{"compound": "Si3Sn", "space_group": "P3m1, trigonal", "system": "in the GeSi3 lattice", "method": "MACE-MPA-0 (machine-learned potential)", "bulk modulus K [GPa]": 122}
{"compound": "NbTa", "space_group": "Pm-3m, cubic", "method": "MACE-MPA-0 (machine-learned potential)", "bulk modulus K [GPa]": 174}
{"compound": "NNb", "space_group": "I41md, tetragonal", "method": "MACE-MPA-0+D3(BJ) (machine-learned potential)", "bulk modulus K [GPa]": 399, "measured": "NNb (hexagonal epsilon-NNb, P63/mmc): bulk modulus 373.3 GPa (ceramic, 300 K, ultrasonic interferometry)"}
{"compound": "Ta", "space_group": "Im-3m, cubic", "method": "DFT-PBEsol", "bulk modulus K [GPa]": 209, "measured": "bulk modulus 192 GPa (bcc, single crystal, 300 K, adiabatic)"}